Simulation summary

* BaC$_4$O$_4$ [C2/m, no. 12]: r2SCAN meta-GGA formation energy -1.25 eV/atom
* ilmenite-type Mn$_2$FeSbO$_6$ [R$\bar{3}$, no. 148]: r2SCAN+U formation energy -1.81 eV/atom
* LiTiPd$_2$ [Fm$\bar{3}$m, no. 225]: GGA-PBEsol formation energy -0.51 eV/atom
* Ga$_9$As$_7$S$_2$Cl$_2$ [Imm2, no. 44]: vdW-DF3-opt2 formation energy -0.51 eV/atom
* AgIn$_5$Te$_8$ [P$\bar{4}$2m, no. 111]: r2SCAN+rVV10 formation energy -0.40 eV/atom; vs experimental value: formation enthalpy -507 kJ/mol, or -0.375 eV per atom (at 298 K, by electromotive force measurements)
* NbSiAs [P4/nmm]: r2SCAN+rVV10 formation energy -0.68 eV/atom
* Cs2CdTiSe4 [C2/c]: r2SCAN meta-GGA formation energy -1.31 eV/atom
* KAuSnS$_4$ [P$\bar{1}$, no. 2]: r2SCAN+rVV10 formation energy -0.53 eV/atom
* LiZrSe$_2$ [P$\bar{3}$m1, no. 164]: r2SCAN+rVV10 formation energy -1.56 eV/atom
* LaNi$_2$Bi$_2$ [P4/nmm, no. 129]: r2SCAN meta-GGA formation energy -0.43 eV/atom
* Th$_2$Ru$_6$C$_5$ [P4/mbm, no. 127]: r2SCAN meta-GGA formation energy -0.26 eV/atom
* wolframite-type ScNbO4 [P2/c]: r2SCAN meta-GGA formation energy -3.37 eV/atom
* RbBiW$_2$O$_8$ [C2/c, no. 15]: r2SCAN+rVV10 formation energy -2.24 eV/atom
* PaHfMo2 [Fm-3m]: r2SCAN meta-GGA formation energy -0.04 eV/atom
* Sn$_2$P$_2$Se$_6$ [Pc, no. 7]: r2SCAN+rVV10 formation energy -0.30 eV/atom
* Y$_2$Zr$_3$O$_9$ [P1, no. 1]: r2SCAN meta-GGA formation energy -3.78 eV/atom
* Li$_4$MoPdSi$_2$ [P$\bar{4}$m2, no. 115]: GGA-PBEsol formation energy -0.36 eV/atom
* Li2Mo3Ir15 [C2/m]: r2SCAN meta-GGA formation energy -0.26 eV/atom
* CaPdBN [P4/nmm]: r2SCAN meta-GGA formation energy -1.04 eV/atom
* BaRu$_2$P$_2$ [I4/mmm, no. 139]: optB86b-vdW formation energy -0.96 eV/atom
* Mg$_4$P$_2$Te [R$\bar{3}$m, no. 166]: HSE06 hybrid DFT formation energy -0.81 eV/atom
* YRhPdPb [F$\bar{4}$3m, no. 216]: r2SCAN meta-GGA formation energy -0.64 eV/atom
* KHTeO$_3$ [P2$_1$, no. 4]: r2SCAN+rVV10 formation energy -1.37 eV/atom
* W$_3$Mo$_4$Mn [Im$\bar{3}$m, no. 229]: r2SCAN meta-GGA formation energy 0.04 eV/atom